Crystal	Space group	Case	Method	Mean atomic volume [Å3/atom]	measured
Al2AuTh	#63	-	r2SCAN	21.4	-
GaIn8Si7O28	#8	-	B3LYP	12.5	-
InCd2AgSe4	#121	-	r2SCAN	28.5	-
SnMgAg2S4	#121	spin polarization neglected	r2SCAN	23.9	-
Sc6Cd5Al	Cmmm	-	r2SCAN	21.4	-
CdAu2Th2	#127	-	r2SCAN	25.5	-
YSbSe3	#62	-	r²SCAN+rVV10	25.9	-
CuBiO2	#11	-	rev-vdW-DF2	16.4	-
BiS2	#12	-	r²SCAN+rVV10	24.0	-
NdH2Br	#166	-	r²SCAN+rVV10	17.4	-
NbSiAs	#129	-	r2SCAN	16.2	volume = 16.04 Å³/atom (diffraction)
PbCsPS4	#62	-	r2SCAN	28.9	volume = 28.09 Å³/atom (293 K, diffraction)
RhSb	#62	-	r2SCAN	18.7	volume = 18.26 Å³/atom (diffraction)
Nb3Te4	#176	-	PBEsol	25.3	volume = 25.69 Å³/atom (diffraction)
Ag23AuP8O32	#82	-	r²SCANh	13.6	-
Pt3Sc4Li	#139	-	r2SCAN	17.8	-